Cu₂Co₂PtAl₅ in #12 by PBEsol => mean atomic volume 12.5 Å^3/atom
Hf2NbNi4Ge4 in Immm by r2SCAN => formation enthalpy -0.59 eV/atom
MgLa₂Zn₃ in #123, +1.5% shear deformation between [110] and [001] by HSE06 => theoretical band gap Eg 0.00 eV
CoPt₂Cu in #123 by r2SCAN => formation enthalpy -0.18 eV/atom
CsCl-type TiRu, +4.5% shear deformation between [110] and [001] by HSE06 => DOS within ~0.2 eV of EF 0.152 states/eV per atom, average Fermi velocity 8.550 10⁵ m/s
MgZnLa₂In₂ in #71 by r2SCAN => formation enthalpy -0.43 eV/atom
C2Cl4N3P in Cmcm by HISS => theoretical lowest direct band-gap energy E_dir 5.491 eV
NbRuCo₂ in #139 by PBEsol => theoretical band gap Eg 0.00 eV
CoRu3Ni3 in Imm2 by r2SCAN => theoretical band gap Eg 0.00 eV
Ca₄SnTe₅ in #139, under 4.5 GPa by HSE06 => theoretical lowest direct band-gap energy E_dir 0.783 eV
InBP₂ in #156, (0001)-plane biaxial strain: +0.75% by SCAN+rVV10 => DOS within ~0.2 eV of EF 0.084 states/eV per atom
FePdNi in #44 by PET-OMat-S (machine-learned potential) => formation enthalpy -0.05 eV/atom
C₁₀H₂₄Cu₂N₄O₈ in #2, under 2 GPa by HISS (remark: not the ground state; doubtful) => hole effective mass (harmonic mean over directions) 2.174 mₑ
Y₂NiZn in #123 by PBEsol (remark: without LO-TO splitting) => top zone-centre optical mode 178 1/cm
Nb₂CoZn in #123 by HSE06 => single-crystal elastic constant C13 119.5 GPa, single-crystal elastic constant C33 222.1 GPa, single-crystal elastic constant C44 110.5 GPa, Poisson's ratio νH in the Hill approximation 0.351, vL (polycrystal) 5.324 km s⁻¹, transverse elastic wave velocity in the polycrystal 2.549 km s⁻¹
Na2SiSe3 in Cmc21, +1% biaxial strain in the (001) plane, other dimensions held by r2SCAN => electron band mass 0.34 mₑ
Ru₂Co₅Ni in #139 by PET-OMat-S (machine-learned potential) => VRH shear modulus G 104.4 GPa, modulus of elasticity (Hill average) 253.1 GPa, single-crystal elastic constant C11 324.1 GPa, single-crystal elastic constant C12 13.45 GPa, single-crystal elastic constant C13 107.6 GPa, single-crystal elastic constant C33 215.7 GPa
PrSCl in #129 by TASK => largest atomic spin magnetic moment 1.877 μB
Cd₅HgS₅Te in #156 by r2SCAN => cell parameter a 4.248 Å, lattice parameter c 20.80 Å, density ρ 5.369 g cm⁻³, mean distance to the closest neighbouring atom 2.575 Å, d_min(S–first shell) 2.533 Å, maximum distance from S to its first-shell neighbors 2.586 Å
Magnéli phase V₈O₁₅, uniaxially strained by +1.5% along [010] by SevenNet-l3i5 (machine-learned potential) => mean atomic volume 10.7 Å^3/atom; vs experiment: unstrained V8O15 (P-1): volume 9.90 Å³/atom (diffraction)
Pb3SeO6 in R-3 by PBEsol (remark: doubtful: two programs disagree under PBEsol) => mean atomic volume 14.5 Å^3/atom
Ga2Al4P3As3 in Pm, -1.5% biaxial strain in the (001) plane, other dimensions held by MACE-MPA-0+D3(BJ) (machine-learned potential) => energy difference ΔE with respect to the unstrained lattice 6.647 meV per atom, mean in-plane normal stress in the tension-positive convention -3.414 GPa
C₆H₆Cl₆FeO₉Ru₂ in #2, under 1.5 GPa by vdW-DF-cx => largest atomic spin magnetic moment 3.511 μB
Hg₄Se₃S in #9 by rev-vdW-DF2 => theoretical band gap Eg 0.81 eV